Simulation summary

Q: What does GGA-PBEsol give for Fe3ScC (space group Pm-3m) (on the lattice of Fe3AlC)?
A: The K0 is 297 GPa.

Task: estimate the PET-OMAD-S (machine-learned potential) result for rocksalt AgBr.
Answer: K0 51 GPa
As measured, it has a bulk modulus of 40.6 GPa (rock salt, single crystal, from stiffness constants).

Q: What does GGA-PBEsol give for stannite Cu2ZnGeS4 (space group I-42m)?
A: The K0 is 86 GPa.

Q: What does r²SCAN give for Li2LuInO4 (space group I-4m2)?
A: The K0 is 102 GPa.

Task: estimate the PET-OMat-S (machine-learned potential) result for HfZrPd2Al2 (space group P-62m).
Answer: K0 131 GPa

Q: What does GGA-PBEsol give for W (space group Im-3m)?
A: The K0 is 327 GPa.
Measurements on it find a bulk modulus of 311 GPa (bcc).

Task: estimate the GGA-PBEsol result for InPO4 (space group P3121).
Answer: K0 19 GPa
Experiment gives InPO4 (Cmcm) a bulk modulus of 97 GPa (powder, synchrotron XRD in a diamond anvil cell).

Q: What does GGA-PBE give for VNiSi (space group F-43m) (on the lattice of TaNiSi)?
A: The K0 is 103 GPa.

Task: estimate the optB88-vdW result for fcc Au.
Answer: K0 171 GPa
Measurements on Au (Fm-3m) find a bulk modulus of 166 GPa (approximate).

Task: estimate the GFN1-xTB (tight binding) result for Ge3C (space group R3m).
Answer: K0 93 GPa

Q: What does PET-MAD-S 1.6+D3(BJ) (machine-learned potential) give for tetragonal HfO2?
A: The K0 is 203 GPa.
Experimentally, HfO2 (PbCl2 type, Pnma) has a bulk modulus of 340 GPa.

Q: What does GGA-PBEsol give for Zn4SSe2Te (space group P3m1)?
A: The K0 is 62 GPa.

Q: What does PET-MAD-S 1.6 (machine-learned potential) give for SrBi3 (space group Pm-3m)?
A: The K0 is 46 GPa.

Task: estimate the GGA-PBE result for Ba3SiO (space group Pm-3m).
Answer: K0 39 GPa

Q: What does SevenNet-l3i5 (machine-learned potential) give for ZrMoSi2 (space group Pmm2) (remark: doubtful: it relaxed to a cell whose proportions differ from the given one's by over 8%)?
A: The K0 is 134 GPa.

Task: estimate the rev-vdW-DF2 result for In3P2As (space group I-4m2).
Answer: K0 56 GPa